First-principles data

PET-OMAD-S (machine-learned potential) predicts that Ag3RbBr4 (Pm-3m) has an average volume per atom of 26.7 Å³/atom. PBE+D3 gives AlBAs2 (R3m) an average volume per atom of 18.5 Å³/atom. r2SCAN+SOC gives A15 GaNb3 an average volume per atom of 17.2 Å³/atom. In the lab, it shows a volume of 17.21 Å³/atom (diffraction). optB88-vdW gives Na (Im-3m) an average volume per atom of 35.7 Å³/atom. When it is measured, the volume is 37.71 Å³/atom (5 K, diffraction).